* monoclinic SrCaSi₂N₄ (space group P2₁, no. 4): r2SCAN magnetic moment per atom 0.00 μB/atom
* orthorhombic Rb₂Pt₃Te₄ (space group Fmmm, no. 69): r²SCAN+rVV10 magnetic moment per atom 0.00 μB/atom
* tetragonal Ti₂Ni (space group I4/mmm, no. 139): r2SCAN volume per atom 14.4 Å³ per atom [experiment: Ti2Ni (Fd-3m): volume 14.94 Å³/atom (diffraction)]
* orthorhombic Cs₂CuSbSe₄ (space group Fddd, no. 70): r²SCAN+rVV10 volume per atom 33.2 Å³ per atom
* La2CoMnO6 (space group P21/m): r2SCAN max. atomic moment 2.99 μB, net magnetization 0.50 T, spin polarization ratio at the Fermi energy (absolute value) 73 % [experiment: La2CoMnO6 (P21/c): saturation moment per atom 0.568 μB (powder, 5 K, vibrating-sample magnetometry at 5 T)]
* orthorhombic RbAsO₂ (space group Pbcm, no. 57): r²SCAN+rVV10 volume per atom 19.0 Å³ per atom [experiment: volume 19.13 Å³/atom (diffraction)]
* orthorhombic Nb₄MoB₅ (space group Cmcm, no. 63): PBE magnetic moment per atom 0.00 μB/atom
* ScPd2B (space group P6222): r2SCAN volume per atom 14.9 Å³ per atom
* monoclinic C₄H₂O₄ (space group P2₁/m, no. 11): r²SCAN+rVV10 volume per atom 9.3 Å³ per atom
* Hf3Ni4Os3B2 (space group R3m): r2SCAN magnetic moment per atom 0.00 μB/atom
* monoclinic MnSn₂F₆ (space group P2₁/c, no. 14): PBEsol D_calc 4.16 g/cm^3
* TlBiO2 (space group P4mm): rev-vdW-DF2 energy relative to competing phases 52 meV/atom
* YNiIr4 (space group P6/mmm): r2SCAN D_calc 15.47 g/cm^3, energy relative to competing phases 64 meV/atom, cohesive energy (E_coh) 6.59 eV atom⁻¹, density of states at the Fermi level 0.84 per eV per atom
* cubic GdNiSn (space group F4̄3m, no. 216): r2SCAN magnetic moment per atom 2.60 μB/atom
* KNaFeO3 (space group C2/c): r²SCAN+U magnetic moment per atom 0.00 μB/atom
* trigonal TlSbO₃ (space group P3̄1c, no. 163): r2SCAN volume per atom 18.3 Å³ per atom [experiment: TlSbO3 (P6322): volume 17.40 Å³/atom (diffraction)]